First-principles data

## ZrY2O5 (space group P21/c)
PBE0 results
calculated least direct gap: 6.34 eV
density: 5.43 g/cm³
energy above competing phases: 56 meV/atom

## orthorhombic CuGeO3 (space group Pmma)
r2SCAN+rVV10 results
calculated least direct gap: 1.96 eV
observed: CuGeO3 (dehydrated dioptase type, R-3): band gap 3.47 eV (powder, 300 K, UV-VIS reflectance)

## Ba3Sb2O8 (space group R-3m)
HSE results
calculated least direct gap: 4.67 eV

## ZrNI (space group R-3m)
HSE results
calculated least direct gap: 2.74 eV

## BaPdSe2O6 (space group C2/c)
HSE results
calculated least direct gap: 3.77 eV

## arsenopyrite-type RuSbS
HSE results
calculated least direct gap: 1.72 eV
calculated band gap with spin-orbit coupling: 1.49 eV

## Pb5Bi2Te8 (space group P-3m1)
HSE results
calculated least direct gap: 0.99 eV
calculated band gap with spin-orbit coupling: 0.09 eV
density: 7.80 g/cm³
energy above competing phases: 5 meV/atom

## SrLa2Te4 (space group I-42d)
HSE results
calculated least direct gap: 1.93 eV
calculated band gap with spin-orbit coupling: 1.63 eV

## Ag2BeSiSe4 (space group I-4)
HSE results
calculated least direct gap: 2.48 eV
calculated band gap with spin-orbit coupling: 2.43 eV

## CeLi2Cl6 (space group P-31m)
HSE results
calculated least direct gap: 3.22 eV

## pyrite-type CdSe2
HSE results
calculated least direct gap: 1.72 eV

## Bi3LuO6 (space group R-3)
HSE results
calculated least direct gap: 3.55 eV
calculated band gap with spin-orbit coupling: 3.10 eV